With SevenNet-0 (machine-learned potential), we obtain for the (10-10) surface plane of wurtzite zinc telluride (#186) (14.8 Å film) a surface energy γ of 0.20 J/m². Measurements on ZnTe (F-43m) find a surface energy of 0.56 J/m² ((110) face, fracture energy, fracture experiments).
Calculations on orthorhombic Zn$_2$CdO$_3$ (#36) with DFT-r2SCAN yield a lattice parameter along the a axis of 3.326 Å, a b of 17.74 Å and a unit-cell parameter c of 5.341 Å.
With rSCAN, we obtain for Pt substituting for Rh in YRh2Si2 (I4/mmm) (1 in 10) (remark: doubtful: it includes the strain energy of another functional's geometry) a substitutional energy of 0.16 eV.
With DFT-PBEsol, we obtain for orthorhombic NbTaK$_3$SbO$_9$ (#38) a mean interatomic distance between antimony and its 6 nearest neighbouring atoms of 1.995 Å.
Calculations on a sheet of InGaSe2 (Cm) (2 layers) with PBE+rVV10L yield a conduction band minimum below the vacuum level of 4.41 eV.
With DFT-PBEsol, we obtain for the (110) surface plane of tetragonal tungsten digermanide (#139) (14.0 Å film) a work function φ of 4.47 eV.
With SCAN, we obtain for Ta2VNbO10 (Amm2) (remark: doubtful: it includes the strain energy of another functional's geometry) a mixing energy relative to Ta$_3$NbO$_{10}$ and V$_3$NbO$_{10}$ in the Amm2 structure of 15.80 meV atom⁻¹.
With DFT-r2SCAN, we obtain for Si4SnGe3 (P-43m) an ω$_{max}$(Γ) of the simulation cell of 407.1 cm⁻¹ and a mixing energy relative to SiSn and SiGe in the F-43m structure of 33.11 meV atom⁻¹.
With DFT-PBEsol, we obtain for potassium at the barium position (K$_{\mathrm{Ba}}$) in triclinic SrBa$_2$Si$_6$ (#2) (1 in 8) a substitutional energy of 1.52 eV.
Calculations on the (11-20) surface plane of rhombohedral ordered Ga$_{0.75}$Al$_{0.25}$As (#160) (6.0 Å film) with DFT-PBEsol yield an IP of 5.10 eV.
With DFT-PBE, we obtain for Al substituting for Mn in MnCr2S4 (I41/amd) (1 in 4) (remark: doubtful: the moment doesn't fit the electron count, so bands are partly filled on this k-mesh) a total magnetization of the cell of 9.62 μ_B and a largest local spin magnetic moment μ$_{spin}$ of 4.039 μ_B.
Calculations on the (110) surface plane of CsCl-type cesium iodide (#221) (6.6 Å film) with HSE06@PBE yield a calculated bandgap of 4.29 eV. As measured, bulk CsI (Pm-3m) has a band gap of 6.2 eV.